La2LuScO6 (P3m1), (11-20) surface, 7.4 Å film
functional: r2SCAN+rVV10
surface energy γ: 1.15 J/m²

tetragonal KNaH2 (P4/mmm, tetragonal)
functional: PBEsol
Debye temperature from elastic wave velocities: 387.1 K

Mg3SiGe (Pmc21)
functional: AM05
remark: doubtful: it includes the strain energy of another functional's geometry
ΔEf: -0.11 eV/atom

monoclinic CsKSr2STe2 (Cm, monoclinic)
functional: r²SCAN
electron effective mass m*: 0.30 m0

cubic TiTaMn4 (F-43m, cubic), Cr_Mn center, 1 of 16 replaced
functional: r²SCAN
remark: doubtful: the cells may be in different spin or electronic states, so their differences needn't come from the stated change
electronic density of states near the Fermi level (within about 0.4 eV): 0.823 states/eV per atom
near-EF spin polarization: -0.66 %
total magnetization of the cell: 16.12 μB
largest on-site spin moment: 2.540 μB

tetragonal CaCuAs (I41md, tetragonal)
functional: MACE-MPA-0 (machine-learned potential)
incompressibility: 64 GPa

orthorhombic ZrTiAs2Te2 (Imm2, orthorhombic)
functional: SevenNet-l3i5 (machine-learned potential)
atomic volume: 22.0 A^3/atom

monoclinic MnAlTe4 (P2/m, monoclinic), two-dimensional crystal, 1 monolayer
functional: PBEsol+DMFT
computed electronic band gap: 0.00 eV

tetragonal YbPb (P4/mmm, tetragonal), (101) surface plane, slab thickness = 11.0 Å
functional: r2SCAN+D3(BJ)
electronic density of states near the Fermi level (within about 0.2 eV): 0.472 states/eV per atom

triclinic In4Ga2N5As (P1, triclinic), neutral Ga_In center (site 1 of 4), 24-atom host supercell, chemical potentials taken from the elemental phases
functional: BEEF-vdW
remark: doubtful: it includes the strain energy of another functional's geometry
formation enthalpy: -1.15 eV

monoclinic Ni2ZnSnPb3 (Cm, monoclinic)
functional: MACE-MPA-0 (machine-learned potential)
atomic volume: 22.2 A^3/atom

tetragonal Be2Nb3 (P4/mbm, tetragonal), Mo_Nb center (12-fold site), 1 of 18 replaced
functional: PBEsol
electronic density of states near the Fermi level (within about 0.4 eV): 0.844 states/eV per atom

Mg5Bi, slab cut parallel to the (10-10) plane, ~8 Å slab cut parallel to the {11-20} planes of the hexagonal parent structure
functional: r²SCAN
electronic density of states near the Fermi level (within about 0.2 eV): 0.405 states/eV per atom

tetragonal CaMg2Y3 (P4/mmm, tetragonal), (110) surface plane, slab thickness = 10.6 Å
functional: SG4
remark: doubtful: it includes the strain energy of another functional's geometry
surface energy γ: 0.93 J/m²

tetragonal ScGe2TaO8 (I-4m2, tetragonal), neutral H_i center, 24-atom supercell
functional: PBEsol
remark: doubtful: differences from other cells or methods may come from unequal k-meshes, smearings or other settings
largest on-site spin moment: 0.280 μB

trigonal NaBaGaF6 (P312, trigonal), neutral Ga_i center, 27-atom supercell
functional: optB88-vdW
total magnetization of the cell: 1 μB
largest on-site spin moment: 0.416 μB

monoclinic AgBS2 (C2/c, monoclinic), (001) surface plane, slab thickness = 4.6 Å
functional: HSEsol
ionization potential: 6.84 eV

tetragonal Ni4Zn (I4/m, tetragonal), (110) surface plane, slab thickness = 7.8 Å
functional: PBEsol+DMFT
maximum PM-phase persistent d-shell moment: 0.519 μB
instantaneous d-shell moment (maximum over sites): 1.002 μB
mass enhancement m*/m: 2.513

tetragonal Mg2Pt5P2 (P4/mmm, tetragonal)
functional: r²SCAN
unit-cell parameter a: 4.062 angstrom
unit cell dimension c: 8.404 angstrom
density: 13.01 g/cm^3
mean nearest-neighbor separation: 2.471 angstrom
P–neighbour distance averaged over the 5 closest atoms: 2.286 angstrom

rhombohedral Sr2MgZn (R3m, rhombohedral), (11-20) surface plane, slab thickness = 7.1 Å
functional: SevenNet-0 (machine-learned potential)
surface energy γ: 0.36 J/m²

MgZnCdSe2Te (Cmc21)
functional: LDA
electron effective mass m*: 0.12 m0

NiAs-type TiSe
functional: SevenNet-0 (machine-learned potential)
atomic volume: 17.3 A^3/atom
experiment: volume = 17.06 Å³/atom (diffraction)

cubic PdTe2 (Pa-3, cubic), S_Te center, 1 of 16 replaced
functional: SCAN
remark: doubtful: it includes the strain energy of another functional's geometry
ΔE_sub: 0.49 eV

tetragonal CdZn4O5 (I-4, tetragonal)
functional: r²SCAN
harmonic average of the effective mass of holes over crystal directions: 0.409 m0

monoclinic Ta3Nb2VC6 (C2/m, monoclinic), (010) surface plane, slab thickness = 4.7 Å
functional: HSE06
workfunction: 4.07 eV

rhombohedral PtPd2Ge4 (R-3m, rhombohedral), (11-20) surface plane, slab thickness = 3.9 Å
functional: SevenNet-l3i5 (machine-learned potential)
surface energy γ: 0.56 J/m²

tetragonal V4CrMn3 (P4/mmm, tetragonal), W_Cr center, 1 of 4 replaced
functional: HISS
remark: doubtful: the average over energy may be far from the value at the Fermi level itself, and can even change the other way
electronic density of states near the Fermi level (within about 0.4 eV): 0.325 states/eV per atom

Ca2PdH4 (I4/mmm)
functional: MGGAC
electron effective mass m*: 0.23 m0

tetragonal AuCu2 (I41/amd, tetragonal)
functional: r²SCAN
ΔEf: -0.04 eV/atom

cooperite (PtS), neutral Pt_i center, in-plane strain: +1.5% biaxial, plane: (001), cell size: 32 atoms, μ_Pt at the Pt-rich limit
functional: PBEsol
formation enthalpy: 2.99 eV

Ba2CaZn11 (Immm)
functional: PBEsol
computed electronic band gap: 0.00 eV

orthorhombic Zn3S2Te (Imm2, orthorhombic), neutral Vac_Zn center (next to 3 S and 1 Te), 30-atom host supercell, chemical potentials taken from the elemental phases
functional: r²SCAN
formation enthalpy: 3.26 eV